Q: What does HSE give for Ag substituting for Hg in Tl2HgSnSe4 (I-42m) (1 in 4)?
A: The calculated widest gap near the Fermi level is 1.149 eV and the calculated gap between filled and empty levels is 0.000 eV.
In the lab, undoped Tl2HgSnSe4 (I-42m) shows a band gap of 1.26 eV.

Task: estimate the GW (G0W0@r²SCAN) result for a germanium dopant on a silicon site in gamma-Y₂Si₂O₇ (1 of 8 replaced).
Answer: calculated widest gap near the Fermi level 7.115 eV and calculated gap between filled and empty levels 7.115 eV

Task: estimate the HSE06+D3(BJ) result for a neutral vacant gallium site (site 3 of 4) in Ga₂In₂SSe₃ (P1) (32-atom host supercell).
Answer: calculated widest gap near the Fermi level 1.457 eV and calculated gap between filled and empty levels 0.000 eV

Q: What does HSE give for a titanium dopant on a niobium site in cesium silver niobium selenide (Cs₂AgNbSe₄) (Fddd) (1 of 4 replaced)?
A: The calculated widest gap near the Fermi level is 2.270 eV, the calculated gap between filled and empty levels is 0.204 eV and the largest spin moment on one atom is 0.137 μB.

Task: estimate the HISS result for a tantalum dopant on a vanadium site in beta-V₂Cu₃O₈ (1 of 4 replaced) (remark: not the ground state).
Answer: calculated widest gap near the Fermi level 3.618 eV, calculated gap between filled and empty levels 3.618 eV, net spin moment of the cell 6 μB and largest spin moment on one atom 0.801 μB
As measured, undoped V2Cu3O8 (P-1) has a band gap of 2.18 eV (powder, diffuse reflectance).

Task: estimate the HSE result for a platinum dopant on an indium site in chalcopyrite InAgTe₂ (1 of 8 replaced).
Answer: calculated widest gap near the Fermi level 0.393 eV and calculated gap between filled and empty levels 0.000 eV
In the lab, undoped InAgTe2 (I-42d) shows a band gap of 0.96 eV.

Task: estimate the r²SCAN result for an arsenic dopant on a phosphorus site in rubidium potassium phosphide (RbK₂P) (Fm3̄m) (1 of 8 replaced).
Answer: calculated widest gap near the Fermi level 1.473 eV and calculated gap between filled and empty levels 1.473 eV

Task: estimate the LDA+U result for hafnium vanadium fluoride (HfVF₆) (Fm3̄m).
Answer: calculated widest gap near the Fermi level 3.925 eV and calculated gap between filled and empty levels 2.924 eV

Q: What does HISS give for a bromine dopant on a tellurium site in PdCs₂SeTe (Cm) (1 of 7 replaced)?
A: The calculated widest gap near the Fermi level is 1.287 eV, the calculated gap between filled and empty levels is 1.287 eV, the net spin moment of the cell is 1 μB and the largest spin moment on one atom is 0.573 μB.

Q: What does sX-LDA give for neutral antisite gallium on the boron sublattice in Ga₂BN₃ (Imm2) (30-atom host supercell)?
A: The calculated widest gap near the Fermi level is 3.716 eV and the calculated gap between filled and empty levels is 3.716 eV.

Task: estimate the r²SCAN+D3(BJ) result for C substituting for O in Ba2LaRuO6 (R-3) (1 in 18) (remark: not the ground state).
Answer: calculated widest gap near the Fermi level 0.793 eV and calculated gap between filled and empty levels 0.793 eV

Q: What does HSE give for a neutral Al vacancy (site 1 of 7) in Al7P4As3 (Cm) (42-atom cell)?
A: The calculated widest gap near the Fermi level is 0.866 eV, the calculated gap between filled and empty levels is 0.655 eV, the net spin moment of the cell is 3 μB and the largest spin moment on one atom is 0.395 μB.